Simulation summary

## γ-titanium monoaluminide
r²SCAN results
V/N: 16.1 Å^3/atom

## Li3Zn2 (R-3m)
SevenNet-0 (machine-learned potential) results
V/N: 15.2 Å^3/atom

## B1 calcium monoselenide, -3% equibiaxial strain in (001), other strain components zero
PBE0 results
theoretical minimum direct band gap: 4.514 eV
observed: unstrained CaSe (NaCl type, Fm-3m): smallest direct gap 4.9 eV (single crystal, 2 K, direct gap at X point)

## HfSiC2 (P3m1)
LDA results
remark: doubtful: it includes the strain energy of another functional's geometry
E_f: -0.03 eV/atom

## lithium zinc antimonide (P4/nmm, #129)
GGA-PBEsol results
density of electronic states g(E) within roughly 0.2 eV on either side of the Fermi level: 0.075 states/eV per atom
direction-averaged Drude plasma frequency: 1.607 eV
free-carrier plasma energy in the ab plane: 1.885 eV
Drude plasma frequency for light polarized along c: 0.800 eV
orientation-averaged ρλ product: 101.1 10⁻¹⁶ Ω m²
ab-plane ρ × λ: 77.88 10⁻¹⁶ Ω m²

## rock-salt strontium monosulfide (Fm-3m, #225)
vdW-DF-cx results
orientationally averaged effective hole mass (harmonic average): 0.500 m_e

## Nb2C (P-3m1)
GGA-PBEsol results
V/N: 13.8 Å^3/atom

## rock-salt strontium monoxide (Fm-3m, #225)
HSE06@PBE results
theoretical band-gap energy: 5.02 eV
observed: band gap 5.7 eV

## rock-salt zirconium(IV) carbide (Fm-3m, #225)
GGA-PBEsol results
V/N: 12.7 Å^3/atom
observed: volume 12.98 Å³/atom (298 K, diffraction)

## B2 TiRu (Pm-3m, #221)
GGA-PBE results
V/N: 14.7 Å^3/atom
observed: volume 14.47 Å³/atom (diffraction)

## zinc-blende aluminium arsenide
PBEsol on HSE06 bands with spin–orbit coupling results
isotropic average of the electron mobility at T = 300 K: 459.9 cm2/V·s
direction-averaged hole drift mobility at 300 K: 189.7 cm2/V·s
observed: electron mobility 294 cm²/(V s) (295 K, Hall mobility), hole mobility 200 cm²/(V s) (291 K)

## LiAlSi (P4/nmm, #129)
GGA-PBE results
density of electronic states g(E) within roughly 0.2 eV on either side of the Fermi level: 0.161 states/eV per atom

## AuCu3-type YIn3, +1.5% equibiaxial strain in (001), other strain components zero
GGA-PBEsol results
mean nearest-neighbour distance: 3.253 angstrom
d_min(Y–first shell): 3.253 angstrom
maximum first-shell Y–neighbour separation r_max: 3.277 angstrom

## LaAl2Ge2 (P-3m1, #164)
r²SCAN results
remark: doubtful
Drude plasma frequency for light polarized along c: 1.854 eV
c-axis resistivity–mean free path product: 74.28 10⁻¹⁶ Ω m²

## LiGa (Fd-3m, #227)
GGA-PBEsol results
remark: doubtful
total EPC strength λ: 0.296
mean free path of electrons at 300 K: 24.27 nm

## Sc2SbP (P4/mmm)
GGA-PBEsol results
V/N: 21.4 Å^3/atom